First-principles data

Formula  Space group  System  Theory  Remark  Result  lab value
NbMo3S3Se5  Cm  Bi atom occupying a S lattice site (next to 2 Mo and 1 Nb), on 1 of 6 sublattice sites  DFT-LDA  doubtful: the average over energy may be far from the value at the Fermi level itself, and can even change the other way  density of states within about 0.4 eV of the Fermi level 0.285 states/eV per atom  -
YInSe2  R3m  -  MACE-MPA-0 (machine-learned potential)  -  shear modulus (Hill average) 16.17 GPa; Young's modulus (Hill average) 41.04 GPa; elastic constant C11 60.94 GPa; elastic constant C12 17.56 GPa; elastic constant C13 14.91 GPa; elastic constant C33 51.09 GPa  -
CoNiCu  P4mm  -  DFT-LDA  -  density of states within about 0.2 eV of the Fermi level 1.094 states/eV per atom; spin polarisation near the Fermi level -67.19 %; largest spin moment on one atom 1.670 μB  -
Sc6Sn2O  -  (0001)-oriented film, approximately 10 Å thick, indexed in the ordered unit cell, with Al on the outermost Sc sites  HSE06 hybrid DFT  -  work function 4.0 eV  -
ScNb2B6  P6/mmm  -  r2SCAN meta-GGA  -  density of states within about 0.2 eV of the Fermi level 0.210 states/eV per atom  -
AgCu  P21/m  -  DFT (PBEsol)  -  energy of formation 0.1 eV/atom  -
SnGeC4Si2  I-4  -  GFN1-xTB (tight binding)  -  shear modulus (Hill average) 111.7 GPa; Young's modulus (Hill average) 278.3 GPa; elastic constant C11 283.4 GPa; elastic constant C12 132.5 GPa; elastic constant C13 131.1 GPa; elastic constant C33 287.9 GPa  -
3C-AlN  -  -  r²SCAN+rVV10  -  volume 10 Å³/atom  AlN (P63mc): volume = 10.43 Å³/atom (diffraction)
FePt3Ga(010) surface  C2/c  7.2 Å slab  r2SCAN meta-GGA  doubtful  density of states within about 0.2 eV of the Fermi level 0.762 states/eV per atom; spin polarisation near the Fermi level -57.33 %  -
SrCu2O3  Cmmm  Cd substituting for Sr, 1 in 6  r2SCAN meta-GGA  -  substitution energy 4.5 eV  -
MnPd9Ni2  P4/mmm  neutral antisite Mn on the Ni sublattice, 48-atom cell, chemical potentials of the pure elements  r2SCAN meta-GGA  -  defect formation energy -1.6 eV  -
Sr2ZrAlO6  Fm-3m  Hf atom occupying a Zr lattice site, on 1 of 4 sublattice sites  DFT (PBEsol)  -  substitution energy -0.2 eV  -
ScSbSe2Te  -  sheet  DFT (PBEsol)  -  calculated widest gap near the Fermi level 0.866 eV; calculated gap between filled and empty levels 0.866 eV  -
Ta3Ni  Pm-3n  Sc atom occupying a Ta lattice site, on 1 of 24 sublattice sites  r²SCAN+SOC  -  density of states within about 0.4 eV of the Fermi level 0.859 states/eV per atom  -
Ca2Cu3Ga  P6_3/mmc  neutral vacancy on the Ca sublattice, supercell of 36 atoms  r2SCAN meta-GGA  -  mean outward shift of the defect site's first shell of neighbours -0.023 Å; largest shift of a host atom 0.639 Å  -
V8Cr  I4/mmm  (100) surface, 4.4 Å film  r2SCAN meta-GGA  -  mean distance to the nearest neighbour 2.443 Å; distance between the film's outermost nuclei 2.582 Å; shortest distance between two atoms 2.428 Å  -
CaPtAs  P-6m2  -  OFR2  -  calculated band gap 0.0 eV  CaPtAs (I41md): band gap = 0 eV (a metal, no gap)
AuAg4(101) surface  I4/mmm  8.5 Å slab  MACE-MPA-0 (machine-learned potential)  -  surface energy 0.8 J/m2  -
Pt4Pd4Zn(110) surface  I4/mmm  5.8 Å slab  DFT-LDA  -  density of states within about 0.2 eV of the Fermi level 1.418 states/eV per atom  -
alpha-Cr(311) surface  -  3.8 Å slab  DFT (PBEsol)  doubtful  calculated band gap 0.0 eV  bulk Cr (bcc, Im-3m): band gap = 0 eV (a metal, no gap)
RbBi2Br7(010) surface  P-1  9.1 Å slab  HISS  -  calculated smallest direct gap 4.096 eV  -
MgCdZn2O4  P-42m  -  MGGAC  -  calculated widest gap near the Fermi level 1.428 eV; calculated gap between filled and empty levels 1.428 eV  -
BaLa2Co  R3m  -  PET-OMat-S (machine-learned potential)  -  lowest optical phonon at the zone centre (negative if imaginary) 34.86 cm⁻¹  -
Ga7N2P2As3  P1  neutral P-on-N antisite (site 1 of 2), 28-atom cell  HSE06 hybrid DFT  -  calculated widest gap near the Fermi level 1.305 eV; calculated gap between filled and empty levels 1.305 eV  -